DFT results

HISS run on Zn2CdPbSe4 [I-4, tetragonal], (100) facet, 12.2 Å film (remark: doubtful: the cells may differ in a second way, such as a distortion that only some of them made, so their differences needn't come from the stated change) finished: ionization energy = 6.01 eV
HSE run on SnHgCu2S4 [Pmn21, orthorhombic], (110) facet, 10.1 Å film finished: computed smallest direct gap = 1.328 eV; vs experiment: bulk SnHgCu2S4 (I-42m): band gap = 0.83 eV (powder, UV/Vis/NIR diffuse reflectance)
r²SCAN+SOC run on Al4Pt3IrY2 [P-4m2, tetragonal], gallium incorporated on the aluminum sublattice (site 1 of 3), 1 in 16 (remark: doubtful: it includes the strain energy of another functional's geometry) finished: substitution energy = 0.43 eV
GGA-PBEsol run on filled skutterudite Fe4EuP12, chromium incorporated on the iron sublattice, 1 in 8 finished: substitution energy = 1.44 eV
r²SCAN run on WTi3O8 [Pmm2], neutral F interstitial, 24-atom cell, from the pure elements finished: formation energy = -3.76 eV
r²SCAN run on Ba2SiSe4 [Ama2, orthorhombic], aluminum incorporated on the silicon sublattice, 1 in 4 finished: lattice constant a = 10.58 Å, lattice constant b = 11.02 Å, lattice constant c = 7.765 Å, mean distance from the doped site to its 4 nearest neighbours = 2.401 Å, change in volume per atom = 0.143 %
HSE run on CuBaBSe3 [C2/m, monoclinic], (100) facet, 10.3 Å film (remark: doubtful: the cells may differ in a second way, such as a distortion that only some of them made, so their differences needn't come from the stated change) finished: computed band gap = 1.76 eV
GGA-PBEsol run on TlKSe2 [I4/mcm, tetragonal], (100) facet, 12.0 Å film finished: surface energy = 0.21 J/m2
HSE run on Ta2Ca2O7 [C2/m, monoclinic], (110) facet, 5.4 Å film finished: surface energy = 0.79 J/m2
LDA run on InAuTe2 [Pbcn, orthorhombic], neutral vacant gold site, 32-atom cell finished: computed widest gap near the Fermi level = 0.446 eV, computed gap between filled and empty levels = 0.000 eV
GGA-PBEsol run on LaRhGe2 [Cmcm] finished: formation energy = -0.90 eV/atom
HSE run on wurtzite-stannite SnHgAg2Se4, molybdenum incorporated on the silver sublattice, 1 in 8 finished: computed widest gap near the Fermi level = 0.705 eV, computed gap between filled and empty levels = 0.705 eV, net spin moment of the cell = 1 μB, largest spin moment on one atom = 1.107 μB
r²SCAN run on orthorhombic perovskite ZrPbO3 [Pbam, orthorhombic], antimony incorporated on the lead sublattice (8-fold site), 1 in 8 finished: lattice constant a = 5.901 Å, lattice constant b = 11.77 Å, lattice constant c = 8.247 Å, mean distance from the doped site to its 8 nearest neighbours = 2.815 Å, change in volume per atom = -0.426 %
WC run on Pd2In [Pnma], (100) surface, 5.6 Å film (remark: doubtful: it includes the strain energy of another functional's geometry) finished: surface energy = 1.45 J/m2
r²SCAN run on YCuAl [P-62m] finished: formation energy = -0.50 eV/atom
r²SCAN+D3(BJ) run on WNbS2Te2 [Cm, monoclinic] finished: density of states within about 0.4 eV of the Fermi level = 0.505 states/eV per atom